WC run on ordered Cs2MgPbAs1.5P0.5 in Fmm2, no. 42 finished: density of states within about 0.4 eV of the Fermi level = 0.213 states/eV per atom
r2SCAN run on Ti-Nb compound Ti7Nb3, (100)-cut slab, film thickness ~13 Å, plane indexed on the ordered lattice, Ta replacing the outermost Ti atoms finished: work function = 3.68 eV
PBEsol run on magnesium aluminum oxide (MgAl2O4) in Cmcm, no. 63 finished: bulk modulus = 208 GPa; vs measured: bulk modulus = 219 GPa (powder, synchrotron X-ray diffraction in a diamond anvil cell)
LDA run on CuGe2P3 in Cc, no. 9, neutral V_P defect (site 1 of 3), 36 atoms per supercell finished: computed gap between filled and empty levels = 0.000 eV
r2SCAN run on Cs2KMoBr3Cl3 in Fmm2, no. 42 finished: formation energy = -1.79 eV/atom
HLE17 run on potassium copper cobalt hydride (K2CuCoH6) in P-3m1, no. 164, (11-20) surface, film 11.1 angstroms in thickness finished: ionization energy = 4.51 eV
PBEsol run on barium selenide (Ba2Se3) in I41md, no. 109, (110) surface, film 10.7 angstroms in thickness finished: electron affinity = 3.74 eV
optB86b-vdW run on Ti-Ir-Al compound Ti6Ir7Al16 in Fm-3m, no. 225, neutral V_Ir defect (site 2 of 2), 29-atom simulation cell, with respect to the elemental phases (remark: doubtful: it includes the strain energy of another functional's geometry) finished: formation energy = 3.39 eV
PET-OMat-S (machine-learned potential) run on La-Zn-In compound La3ZnIn2 in P4/mmm, no. 123, (110) surface, film 5.3 angstroms in thickness finished: surface energy = 0.69 J/m2
GAM run on Rb2ZrCl4Br2(101) in I4/m, no. 87, film 11.9 angstroms in thickness (remark: doubtful: it includes the strain energy of another functional's geometry) finished: surface energy = 0.08 J/m2
r2SCAN run on CuAg3Sb4S8 in Pm finished: mean electron effective mass = 0.38 m_e
SOGGA11 run on Zr-Mn-Ga compound ZrMnGa5 in P4/mmm, no. 123 finished: density of states within about 0.4 eV of the Fermi level = 0.585 states/eV per atom, largest spin moment on one atom = 0.002 μB
SCAN run on Cd5Sn3S8 in Pmm2 (remark: doubtful: it includes the strain energy of another functional's geometry) finished: formation energy = -0.56 eV/atom
PBEsol run on barium copper phosphide (Ba2Cu6P3) in P-62m, no. 189 finished: density of states within about 0.4 eV of the Fermi level = 0.273 states/eV per atom, shear modulus (Hill average) = 16.67 GPa, Young's modulus (Hill average) = 44.86 GPa, elastic constant C11 = 57.69 GPa, elastic constant C12 = 50.07 GPa, elastic constant C13 = 19.73 GPa
PBEsol run on ZnAl in P4/mmm, (110) surface, 9.9 Å film finished: density of states within about 0.2 eV of the Fermi level = 0.378 states/eV per atom
r2SCAN+rVV10 run on ordered W0.8Mo0.2Si2(100) in C2/m, no. 12, film 8.3 angstroms in thickness finished: density of states within about 0.2 eV of the Fermi level = 0.402 states/eV per atom